DFT results

When Sn$_2$Mg$_2$CsAs$_3$ in Pmmm, #47 is calculated with vdW-DF, the density of states within about 0.2 eV of the Fermi energy is 0.157 states/eV per atom.

When PbMgCs$_2$P$_2$ in P$\bar{4}$m2, #115 is calculated with LDA (VWN), the density of states within about 0.2 eV of the Fermi energy is 0.224 states/eV per atom.

As measured, FeCo2Si (Fm-3m) has an ordered moment of 2.6 μB (L2_1 full Heusler, for Fe, 300 K, XMCD at L2). We ran HSE06 hybrid DFT on FeCo$_2$Si in Fm$\bar{3}$m, #225 and found that its density of states within about 0.2 eV of the Fermi energy is 0.108 states/eV per atom, its spin polarization near E$_F$ is 100 % and its maximum spin magnetic moment on a single atom is 3.212 μ_B.

We ran DFT (PBEsol) on CuFe$_3$O in Pm$\bar{3}$m, #221 and found that its density of states within about 0.2 eV of the Fermi energy is 0.817 states/eV per atom, its spin polarization near E$_F$ is -74.51 %, its VRH shear modulus G is 83.31 GPa, its Young's modulus (Voigt–Reuss–Hill average) is 219.6 GPa, its elastic stiffness coefficient c$_{11}$ is 368.0 GPa and its elastic stiffness coefficient c$_{12}$ is 117.4 GPa.